{"compound": "ZrZn₅", "space_group": "#65", "method": "PBEsol", "average volume per atom [A^3/atom]": 15.3}
{"compound": "PtSnS", "space_group": "#29", "method": "PBEsol", "average volume per atom [A^3/atom]": 19.0}
{"compound": "Y3InS", "space_group": "Pm-3m", "method": "optB86b-vdW", "average volume per atom [A^3/atom]": 26.9}
{"compound": "WZrTe₄", "space_group": "#160", "method": "r2SCAN+rVV10", "average volume per atom [A^3/atom]": 28.0}
{"compound": "Sr₆SeTe₅", "space_group": "#12", "method": "PET-OMAD-S (machine-learned potential)", "average volume per atom [A^3/atom]": 34.9}
{"compound": "Sr₂Cu₂SiGe", "space_group": "#187", "method": "PBEsol", "average volume per atom [A^3/atom]": 22.4}
{"compound": "HfTa₂V₃C₃", "space_group": "#156", "method": "PET-OMat-S (machine-learned potential)", "average volume per atom [A^3/atom]": 12.8}
{"compound": "Cs₂Ni₄Se₃S", "space_group": "#38", "method": "HSE06", "remark": "doubtful: it relaxed to a cell whose proportions differ from the given one's by over 8%", "average volume per atom [A^3/atom]": 23.3}
{"compound": "ordered IrIn₀.₂Al₀.₈", "space_group": "#123", "method": "r2SCAN", "average volume per atom [A^3/atom]": 14.1}
{"compound": "zinc-blende InP", "space_group": "#216", "system": "ε_biax = -2.25% in the (110) plane", "experiment": "unstrained InP (F-43m): volume = 25.03 Å³/atom (diffraction)", "method": "TM", "average volume per atom [A^3/atom]": 24.7}
{"compound": "antiperovskite Sc₃InN", "space_group": "#221", "system": "uniaxially strained by -3.6% along [110]", "experiment": "unstrained Sc3InN (Pm-3m): volume = 17.60 Å³/atom (diffraction)", "method": "optB88-vdW", "average volume per atom [A^3/atom]": 17.3}
{"compound": "LaRu₂Si₂N", "space_group": "#139", "method": "HSE06", "average volume per atom [A^3/atom]": 15.8}
{"compound": "Zr₃Co₆AlIn₂", "space_group": "#71", "method": "HSE06", "remark": "doubtful", "average volume per atom [A^3/atom]": 16.1}
{"compound": "Ca₂SnTe₃", "space_group": "#71", "system": "uniaxially strained by +2% along [010]", "method": "PET-OMAD-S (machine-learned potential)", "average volume per atom [A^3/atom]": 31.9}
{"compound": "Ba2Rh4Ge2AsP", "space_group": "Amm2", "method": "PBEsol", "average volume per atom [A^3/atom]": 20.5}
{"compound": "AlAsO₄", "space_group": "#82", "system": "ε_biax = +2% in the (001) plane", "experiment": "unstrained AlAsO4 (P3121): volume = 13.61 Å³/atom (173 K, diffraction)", "method": "MS-PBEl", "average volume per atom [A^3/atom]": 17.5}